MACE-MPA-0 (machine-learned potential) predicts that trigonal Sn3PdAu2 (No. 164) has a volume per atom of 22.7 Å³/atom. PET-OMAD-S (machine-learned potential) predicts that YScGaN3 (Cm) (-3% biaxial strain in the (001) plane) has a volume per atom of 11.3 Å³/atom. GGA-PBEsol gives monoclinic ZnGeN2 (No. 14) a volume per atom of 12.0 Å³/atom. As measured, ZnGeN2 (Pna21) has a volume of 11.40 Å³/atom (diffraction). MACE-MPA-0 (machine-learned potential) predicts that tetragonal Ni3Fe2Mn (No. 123) (+0.5% (001) biaxial strain) has a volume per atom of 11.6 Å³/atom. PET-OMat-S (machine-learned potential) gives In6P5As (Pmm2) a volume per atom of 27.0 Å³/atom. GGA-PBE gives tetragonal MoW7 (No. 115) (ε_[001] = +0.8%, uniaxial) a volume per atom of 16.4 Å³/atom. SevenNet-l3i5 (machine-learned potential) predicts that orthorhombic Ir2Sr3O7 (No. 68) has a volume per atom of 13.7 Å³/atom. GGA-PBEsol predicts that trigonal Ge3Si5 (No. 156) has a volume per atom of 21.1 Å³/atom. PET-OMat-S (machine-learned potential) predicts that orthorhombic CaCO3 (No. 62) has a volume per atom of 12.9 Å³/atom. As measured, it has a volume of 12.52 Å³/atom (diffraction). PET-MAD-S 1.6+D3(BJ) (machine-learned potential) gives Y2Sc2AlN5 (Cm) (-2.4% uniaxial strain along [100]) a volume per atom of 12.0 Å³/atom. rVV10 predicts that CdSnBr4 (P4/nmm) has a volume per atom of 33.3 Å³/atom. LDA predicts that orthorhombic HgCuSBr (No. 51) (+3% (100) biaxial strain) (remark: doubtful: it relaxed to a cell whose proportions differ from the given one's by over 8%) has a volume per atom of 22.5 Å³/atom. As measured, unstrained HgCuSBr (Pmma) has a volume of 23.77 Å³/atom (diffraction). GGA-PBE gives C5SiN8 (I-4) a volume per atom of 7.5 Å³/atom. GGA-PBEsol gives hexagonal V3Ag2S6Te (No. 189) a volume per atom of 16.9 Å³/atom. In experiments on V3Ag2S6Te (P-62m), the volume is 17.74 Å³/atom (293 K, diffraction). GGA-PBEsol predicts that B2NP (P3m1) has a volume per atom of 8.7 Å³/atom. PW91 predicts that monoclinic In3PAsN (No. 6) has a volume per atom of 23.8 Å³/atom.